Simulation summary

SrNiAuCd [R3m, no. 160], biaxially strained by +4.5% in the (11-20) plane by HISS → density of electronic states g(E) within roughly 0.2 eV on either side of the Fermi level 0.361 states/eV per atom, mean carrier speed at the Fermi energy 7.428 10⁵ m/s, mean biaxial stress (tension positive) 2.597 GPa
CO₂ [R-3m, no. 166], pressure: 6 GPa by rVV10 → lowest zone-center optical phonon frequency (negative if imaginary) 243.5 cm^-1
AgGaP2Se6 [C2] by HSE06+D3(BJ) → m_h* (harmonic average over directions) 0.546 m₀, Hill shear modulus 19.80 GPa, Hill-averaged Young's modulus 50.22 GPa, frequency of the highest optical mode at Γ in the computed cell 497.3 cm^-1, Poisson's ratio ν_H in the Hill approximation 0.268
Si₃GeSn₂ [P3m1, no. 156], biaxially strained by -2.25% in the (0001) plane by HSE06 hybrid DFT → theoretical direct gap E_g,dir 0.697 eV, ΔE vs. the undeformed cell 13.40 meV/atom, mean biaxial stress (tension positive) -4.033 GPa
Al₃AsSb₂ [Imm2, no. 44], pressure: 1.5 GPa by DFT-LDA → theoretical direct gap E_g,dir 1.094 eV
Hg₄ZnSSe₄ [R3m, no. 160] by MACE-MPA-0 (machine-learned potential) → lowest zone-center optical phonon frequency (negative if imaginary) 17.64 cm^-1
tetragonal BaPbO₃, biaxially strained by +1% in the (100) plane by r²SCAN+rVV10 → theoretical direct gap E_g,dir 0.170 eV
Mg₃Hf₄Zr₂ [P-1, no. 2] by DFT (PBEsol) → density of electronic states g(E) within roughly 0.4 eV on either side of the Fermi level 0.739 states/eV per atom, Hill shear modulus 49.12 GPa, Hill-averaged Young's modulus 121.8 GPa, frequency of the highest optical mode at Γ in the computed cell 243.9 cm^-1, E_mix (ref. MgZr₂ and MgHf₂, both R-3m) 1.982 meV/atom, Poisson's ratio ν_H in the Hill approximation 0.240
K₂AgIrCl₆ [P-3m1, no. 164] by PET-OMat-S (machine-learned potential) (remark: without LO-TO splitting) → maximum zone-center phonon frequency (no LO-TO splitting) 306 cm^-1
Lu2Si2O7 [C2/m], at 12 GPa by r²SCAN-L → V/N 11.7 Å³/atom [experimental value: Lu2Si2O7 (C2/m) at ambient pressure: volume = 12.51 Å³/atom (293 K, diffraction)]
Cd₂Sb₂O₇ [C2/m, no. 12] by SevenNet-0 (machine-learned potential) → formation enthalpy -1.25 eV atom⁻¹
Sr₄Se₂BrCl₃ [Cm, no. 8] by evGW0@r²SCAN → theoretical band-gap energy 5.63 eV
Ba₂Ag [R-3m, no. 166] by PET-OMAD-S (machine-learned potential) (remark: without LO-TO splitting) → maximum zone-center phonon frequency (no LO-TO splitting) 91 cm^-1
MgPb₃Sn₂Se₆ [P3m1, no. 156] by DFT (PBEsol) → formation enthalpy -0.61 eV atom⁻¹
CaRu2Zn2B [P4/mmm] by HSE06 hybrid DFT → V/N 15.9 Å³/atom
KGa2F7 [Cmmm], on the lattice of KSc2F7 by r2SCAN meta-GGA → mean distance to the closest neighbouring atom 2.116 Å, mean distance between the gallium site and the 7 closest atoms 2.056 Å